At the DFT-r2SCAN level, MoAs2 (C2/m) shows a volume of 17.0 Å³/atom. As measured, MoAs2 (C2) has a volume of 16.77 Å³/atom (diffraction).

At the DFT-PBEsol level, antifluorite lithium sulfide (Fm-3m) shows a volume of 15.1 Å³/atom. In the lab, Li2S (Fm-3m) shows a volume of 15.62 Å³/atom (diffraction).

At the DFT-PBEsol level, orthorhombic ScZrGa2 (Pmmm) shows a volume of 18.1 Å³/atom.

According to DFT-PBE, monoclinic ZrHf5C2N4 (C2/m) has a volume of 12.1 Å³/atom.

According to DFT-PBEsol, orthorhombic cesium strontium bromide (Pnma) has a volume of 39.6 Å³/atom.

At the MS2 level, tetragonal AlGaN2 (P4/mmm) shows a volume of 9.0 Å³/atom.

At the DFT-PBEsol level, monoclinic Cd3ZnSeSTe2 (Cm) shows a volume of 28.5 Å³/atom.

At the WC level, rock-salt ScN (Fm-3m) shows a volume of 11.2 Å³/atom. When it is measured, the volume is 10.94 Å³/atom (diffraction).

According to DFT-PBE, triclinic In4S4TeSe (P1) has a volume of 25.1 Å³/atom.

At the PET-OMat-S (machine-learned potential) level, orthorhombic Mg3SbAs (Pmm2) shows a volume of 27.0 Å³/atom.

According to DFT-PBEsol, luzonite-type InGa3P4 (P-43m) has a volume of 21.4 Å³/atom.

At the SevenNet-0 (machine-learned potential) level, cubic K2SbNbO6 (Fm-3m) shows a volume of 13.2 Å³/atom.

According to DFT-PBE, orthorhombic hafnium oxide (Pca21) has a volume of 11.3 Å³/atom. As measured, HfO2 (P21/c) has a volume of 11.53 Å³/atom (diffraction).

At the MACE-MPA-0 (machine-learned potential) level, monoclinic NbWSi4 (C2/m) shows a volume of 14.0 Å³/atom.

According to PET-MAD-S 1.6 (machine-learned potential), vacancy-ordered double perovskite cesium tin(IV) iodide has a volume of 44.9 Å³/atom. In experiments on Cs2SnI6 (Fm-3m), the volume is 43.67 Å³/atom (293 K, diffraction).

According to DFT-PBE, trigonal PtSTe (P3m1) has a volume of 21.7 Å³/atom.